Simulation summary

Q: What does DFT-PBEsol give for L12 FeNi3 (under biaxial strain of +1.6% in the (110) plane)?
A: The mass density is 8.893 g/cm3, the average nearest-neighbour interatomic distance is 2.440 Å, the shortest Fe–neighbor distance in the first coordination shell is 2.440 Å, the first-shell Fe bond distance (max.) is 2.505 Å and the ε⊥ (normal to the (110) plane) is -1.014 %.

Q: What does rev-vdW-DF2 give for PbSnBr4 (P2/m)?
A: The mass density is 5.124 g/cm3, the average nearest-neighbour interatomic distance is 3.024 Å, the cell parameter a is 6.318 Å, the cell parameter along the b axis is 4.373 Å, the lattice parameter c is 7.572 Å and the β angle of the conventional unit cell is 90.01 degrees.

Experiment gives PdCl2 (Pnnm) a density of 4 g/cm³ (orthorhombic, 291 K) and a = 3.81, b = 11, c = 3.34 Å (diffraction, on the paper's own axes).
Q: What does DFT-PBEsol give for PdCl2 (Pnnm)?
A: The mass density is 3.924 g/cm3, the average nearest-neighbour interatomic distance is 2.312 Å, the cell parameter a is 6.590 Å, the cell parameter along the b axis is 6.715 Å, the lattice parameter c is 3.391 Å and the ⟨d⟩ from the Pd site to its 4 NNs is 2.312 Å.

Task: estimate the DFT-PBEsol result for GaAlN2 (I41/amd).
Answer: mass density 5.841 g/cm3, average nearest-neighbour interatomic distance 2.036 Å, cell parameter a 4.135 Å, lattice parameter c 8.297 Å and shortest Ga nearest-neighbor distance 2.068 Å

Task: estimate the PBE+D3(BJ) result for Ga2SeS (P-3m1).
Answer: mass density 4.517 g/cm3, average nearest-neighbour interatomic distance 2.408 Å, cell parameter a 3.682 Å, lattice parameter c 15.69 Å and ⟨d⟩ from the Ga site to its 4 NNs 2.418 Å

When SnCuLi2 (F-43m) is measured, a = 6.282 Å (powder X-ray diffraction).
Task: estimate the DFT-PBEsol result for SnCuLi2 (F-43m).
Answer: mass density 5.426 g/cm3, average nearest-neighbour interatomic distance 2.691 Å, cell parameter a 6.215 Å and ⟨d⟩ from the Cu site to its 8 NNs 2.691 Å

Q: What does DFT-PBE give for CoRu (Cmmm)?
A: The mass density is 10.26 g/cm3, the average nearest-neighbour interatomic distance is 2.548 Å, the cell parameter a is 2.732 Å, the cell parameter along the b axis is 4.408 Å, the lattice parameter c is 4.301 Å and the ⟨d⟩ from the Co site to its 14 NNs is 2.739 Å.

Q: What does DFT (LDA) give for AgYS2O8 (Amm2)?
A: The mass density is 4.491 g/cm3, the average nearest-neighbour interatomic distance is 1.602 Å, the cell parameter a is 6.754 Å, the cell parameter along the b axis is 6.843 Å, the lattice parameter c is 6.222 Å and the ⟨d⟩ from the Ag site to its 2 NNs is 2.242 Å.

Q: What does DFT-PBEsol give for In3Au2Co (P3m1)?
A: The mass density is 11.41 g/cm3, the average nearest-neighbour interatomic distance is 2.741 Å, the cell parameter a is 3.216 Å, the lattice parameter c is 12.96 Å and the ⟨d⟩ from the Co site to its 6 NNs is 2.610 Å.

Task: estimate the DFT-PBE result for Ni2MnO4 (Fd-3m) (remark: not the ground state; doubtful: the cells may be in different spin or electronic states, so their differences needn't come from the stated change).
Answer: mass density 5.465 g/cm3, average nearest-neighbour interatomic distance 1.949 Å, cell parameter a 8.313 Å and ⟨d⟩ from the Mn site to its 4 NNs 1.925 Å

Task: estimate the DFT-PBEsol result for ordered Cd0.5Hg0.5S (R3m).
Answer: mass density 6.237 g/cm3, average nearest-neighbour interatomic distance 2.529 Å, cell parameter a 4.144 Å, lattice parameter c 20.25 Å and ⟨d⟩ from the S site to its 4 NNs 2.536 Å

Q: What does rev-vdW-DF2 give for Ge3SSe5 (P3m1)?
A: The mass density is 5.307 g/cm3, the average nearest-neighbour interatomic distance is 2.558 Å, the cell parameter a is 3.589 Å, the lattice parameter c is 18.09 Å and the ⟨d⟩ from the Ge site to its 6 NNs is 2.563 Å.

In the lab, CsPbBr3 (Pm-3m) shows a = 5.874 Å (cubic perovskite). In the lab, CsPbBr3 (orthorhombic, Pnma) shows a density of 4.87 g/cm³ (300 K).
Q: What does DFT-PBE give for cubic CsPbBr3 (Pm-3m)?
A: The mass density is 4.436 g/cm3, the average nearest-neighbour interatomic distance is 3.254 Å, the cell parameter a is 6.010 Å and the ⟨d⟩ from the Pb site to its 6 NNs is 3.005 Å.

Q: What does DFT-PBEsol give for Al4FeHgSe8 (F-43m)?
A: The mass density is 5.430 g/cm3, the average nearest-neighbour interatomic distance is 2.508 Å, the cell parameter a is 10.68 Å and the ⟨d⟩ from the Se site to its 4 NNs is 2.549 Å.

Task: estimate the DFT-r2SCAN result for Ga2InSc3N6 (C2/m) (C2/m configuration, 53% heteroatomic pairs).
Answer: mass density 5.937 g/cm3 and average nearest-neighbour interatomic distance 2.177 Å

Task: estimate the DFT-PBE result for MgZnS2 (P-4m2).
Answer: mass density 2.954 g/cm3, average nearest-neighbour interatomic distance 2.395 Å, cell parameter a 3.936 Å, lattice parameter c 5.581 Å and ⟨d⟩ from the S site to its 4 NNs 2.413 Å